Q: What does PET-OMat-S (machine-learned potential) give for ScZr₄TiSi₄ (#83)?
A: The formation energy per atom is -0.84 eV per atom.

Q: What does DFT-PBEsol give for Cd2HfTiO6 (R3) (+1.5% uniaxial strain along [0001]) (remark: doubtful)?
A: The harmonic average of the effective mass of holes over crystal directions is 1.263 m0.

Task: estimate the TASK result for Cd₂Mg₆S₅Te₃ (#156) (+1% biaxial strain in the (0001) plane).
Answer: electron band mass 0.40 m0

Q: What does DFT (LDA) give for lead manganese tungstate (Pb₂MnWO₆) (#12) (spins up-up-down)?
A: The magnetic moment is 0.15 Bohr magnetons per atom.

Q: What does HSE06+D3(BJ) give for C₂H₁₀N₂O₅ (#18)?
A: The mean atomic volume is 8.0 A^3/atom.
In experiments on C2H10N2O5 (P21212), the volume is 8.27 Å³/atom (diffraction).

Task: estimate the DFT-PBEsol result for Sc₃Au₂Ag (#123) (remark: without LO-TO splitting).
Answer: highest optical phonon frequency at Γ 231 1/cm

Q: What does DFT-PBEsol give for Dy₂O₂Se (#164)?
A: The electronic DOS in a window of about ±0.2 eV centered on the Fermi energy is 2.490 states/eV per atom, the spin polarization around the Fermi energy is -99.97 % and the largest local spin magnetic moment μ_spin is 4.803 μ_B.
In the lab, it shows an ordered moment of 9 μB (for Dy, 1.5 K).

Q: What does DFT-HSE06 give for WSTe (#39) (on the lattice of HfSTe)?
A: The computed bandgap is 0.00 eV.

Q: What does PET-OMat-S (machine-learned potential) give for Tm2O2S (P-3m1)?
A: The mean atomic volume is 15.8 A^3/atom.
In the lab, it shows a volume of 15.90 Å³/atom (diffraction).

Task: estimate the DFT-PBEsol result for MoRuSi (P-6m2).
Answer: electronic DOS in a window of about ±0.2 eV centered on the Fermi energy 0.380 states/eV per atom, mean magnitude of the group velocity on the Fermi surface 5.243 10⁵ m/s, GH 101.3 GPa, Hill-averaged Young's modulus 270.1 GPa, C11 457.7 GPa and C12 300.0 GPa

Task: estimate the DFT-HSE06 result for Pd₈Sn₂Bi (#12) (+0.8% uniaxial strain along [100]).
Answer: mean atomic volume 16.9 A^3/atom

Task: estimate the DFT (LDA) result for K₄NaLiB₂P₄ (#8) (at 3 GPa).
Answer: mean atomic volume 21.7 A^3/atom

Task: estimate the DFT-HSE06 result for CaAg6Ge2 (P4/mmm) (+2% biaxial strain in the (001) plane).
Answer: mean atomic volume 19.8 A^3/atom

Task: estimate the revPBE0 result for YGaCl6 (Fm-3m).
Answer: computed lowest direct band-gap energy E_dir 4.405 eV

Task: estimate the DFT-r2SCAN result for cesium lead tribromide (CsPbBr₃) (#167).
Answer: structural energy difference relative to the Pnma form 9.68 meV/atom

Q: What does EAM (force field) give for Co₂Ag₃Al₂ (#12) (-0.8% biaxial strain in the (001) plane) (remark: doubtful: it relaxed to a cell whose proportions differ from the given one's by over 8%)?
A: The mean atomic volume is 15.1 A^3/atom.

Q: What does PET-OMat-S+D3(BJ) (machine-learned potential) give for C₈H₂₆Al₂N₄ (#2)?
A: The mean atomic volume is 8.2 A^3/atom.

Task: estimate the DD-RSH-CAM result for Cs4Au2BiP (Amm2).
Answer: computed bandgap 1.66 eV

Q: What does r2SCAN+rVV10+SOC give for Ba₂FeCu₃Ga₁₀ (#8) (at 2.5 GPa)?
A: The electronic DOS in a window of about ±0.4 eV centered on the Fermi energy is 0.352 states/eV per atom.

Task: estimate the DFT-r2SCAN result for InAl₃N₃Sb (#8).
Answer: electronic DOS in a window of about ±0.2 eV centered on the Fermi energy 0.209 states/eV per atom

Q: What does MACE-MPA-0 (machine-learned potential) give for TaW₂Ti₄Nb₂ (#12) (remark: without LO-TO splitting)?
A: The highest optical phonon frequency at Γ is 226 1/cm.

Task: estimate the rev-vdW-DF2 result for ZrTiSe₃Te (#8) (-3% biaxial strain in the (100) plane).
Answer: electronic DOS in a window of about ±0.2 eV centered on the Fermi energy 0.299 states/eV per atom, strain energy 16.52 meV/atom and average in-plane normal stress (+ tensile, − compressive) -3.534 GPa

Task: estimate the DFT-PBEsol result for MnPd4CuGa2 (P4/mmm) (at 1.5 GPa).
Answer: magnetic moment 0.00 Bohr magnetons per atom

Task: estimate the PET-OMat-S (machine-learned potential) result for CoAu2In2 (P3m1).
Answer: GH 22.10 GPa, Hill-averaged Young's modulus 61.02 GPa, C11 113.3 GPa, C12 82.07 GPa, C13 58.06 GPa and C33 143.6 GPa

Task: estimate the DFT-HSE06 result for Na₄TeO₅ (#79) (+1% biaxial strain in the (110) plane).
Answer: computed lowest direct band-gap energy E_dir 3.769 eV, strain energy 0.762 meV/atom and average in-plane normal stress (+ tensile, − compressive) 0.916 GPa

Q: What does r2SCAN-L give for NbRuCo₂ (#38)?
A: The electronic DOS in a window of about ±0.2 eV centered on the Fermi energy is 1.055 states/eV per atom.

Task: estimate the DFT-HSE06 result for Ta₃Fe (#223).
Answer: mean atomic volume 16.0 A^3/atom

Q: What does DFT-r2SCAN give for Ca2CdO3 (Immm) (on the lattice of Ca2MgO3)?
A: The GH is 84.51 GPa, the Hill-averaged Young's modulus is 219.5 GPa, the isotropic Poisson ratio (VRH) is 0.299, the longitudinal sound velocity vl (polycrystalline) is 7.390 km s⁻¹ and the polycrystalline transverse sound velocity is 3.959 km s⁻¹.

Q: What does DFT-PBEsol give for spinel magnesium cobaltite?
A: The GH is 70.49 GPa, the Hill-averaged Young's modulus is 190.4 GPa, the C11 is 264.8 GPa, the C12 is 186.4 GPa, the C44 is 104.4 GPa and the isotropic Poisson ratio (VRH) is 0.351.

Q: What does PET-OMAD-S+D3(BJ) (machine-learned potential) give for Hf₂Sn₂S₇Se (#156)?
A: The C44 is 16.67 GPa and the isotropic Poisson ratio (VRH) is 0.237.

Task: estimate the SevenNet-0 (machine-learned potential) result for 2H-LiTaS₂.
Answer: formation energy per atom -1.27 eV per atom

Task: estimate the DFT-r2SCAN result for PrAgAl₃ (#107) (+1.5% biaxial strain in the (100) plane).
Answer: electronic DOS in a window of about ±0.2 eV centered on the Fermi energy 0.856 states/eV per atom, spin polarization around the Fermi energy 59.98 %, largest local spin magnetic moment μ_spin 2.092 μ_B, strain energy -4.487 meV/atom and average in-plane normal stress (+ tensile, − compressive) 1.869 GPa